Calculated properties

Y2PtZn in P4/mmm, #123, on the lattice of Y2NiZn by r2SCAN meta-GGA → elastic-constant Debye temperature T_D 275.1 K
La4Au3Ag in Pmm2, #25 by DFT (PBEsol) → elastic-constant Debye temperature T_D 127.1 K
BaPb3O4 in P-62c, #190 by r2SCAN meta-GGA → elastic-constant Debye temperature T_D 179.1 K
CrNi2 in Pnma, #62 by r2SCAN meta-GGA → elastic-constant Debye temperature T_D 504.3 K
MgLi2SiTe4 in I-42m, #121 by r2SCAN meta-GGA → elastic-constant Debye temperature T_D 188.6 K
CaAgAs in P-6m2, #187 by r2SCAN meta-GGA → elastic-constant Debye temperature T_D 257.0 K [experiment: CaAgAs (P-62m): Debye temperature 278 K (single crystal, calorimetric, low-temperature Cp/T fit with T^3 and T^5 terms)]
MgNbCo2 in Fm-3m, #225 by DFT (PBEsol) → elastic-constant Debye temperature T_D 453.0 K
niggliite (PtSn) by DFT (PBEsol) → elastic-constant Debye temperature T_D 236.1 K
Cu2CdSnTe4 in Aem2, #39 by DFT (PBEsol) → elastic-constant Debye temperature T_D 169.5 K
Na3Sr3Sb2Bi in P-62m, #189 by r2SCAN meta-GGA → elastic-constant Debye temperature T_D 236.2 K
PbBi2O6 in P-31m by DFT (PBEsol) → elastic-constant Debye temperature T_D 273.9 K
Pt6Cu2Zn in Fmmm, #69, on the lattice of Au6Cu2Zn by DFT (PBEsol) → elastic-constant Debye temperature T_D 217.9 K